Task: estimate the r2SCAN result for ZrFeP [Pnma] (no spin).
Answer: E$_{form}$ -0.96 eV per atom

Q: What does r²SCAN+rVV10 give for CuCsF$_4$ [P4/mmm, #123]?
A: The largest local moment is 1.06 μ_B, the J$_s$ is 0.00 T and the E(lowest non-FM order) − E(FM) is -268.8 meV per magnetic atom.

Q: What does r2SCAN give for Tc$_2$MoC [R-3m, #166]?
A: The crystal density is 10.05 g/cm3, the energy relative to competing phases is 131 meV atom⁻¹, the cohesive energy (E$_{coh}$) is 6.39 eV per atom and the Fermi-level density of states is 0.61 per eV per atom.

Task: estimate the HSE06 result for Mn$_2$SeS [Pmmn, #59].
Answer: calculated E$_g$ (direct) 2.14 eV

Q: What does r2SCAN give for ZrBe [Cmcm]?
A: The crystal density is 5.13 g/cm3, the energy relative to competing phases is 64 meV atom⁻¹, the cohesive energy (E$_{coh}$) is 4.84 eV per atom and the Fermi-level density of states is 0.72 per eV per atom.

Experimentally, SiO2 (P3221) has a volume of 12.54 Å³/atom (diffraction).
Task: estimate the r2SCAN result for beta-cristobalite SiO$_2$ [I-42d, #122].
Answer: volume per atom 15.0 Å3/atom

Task: estimate the r2SCAN result for ThLa$_2$O$_5$ [R-3m, #166].
Answer: K$_0$ 140 GPa

Task: estimate the r2SCAN result for BiLiO$_3$ [Pnma, #62].
Answer: volume per atom 11.6 Å3/atom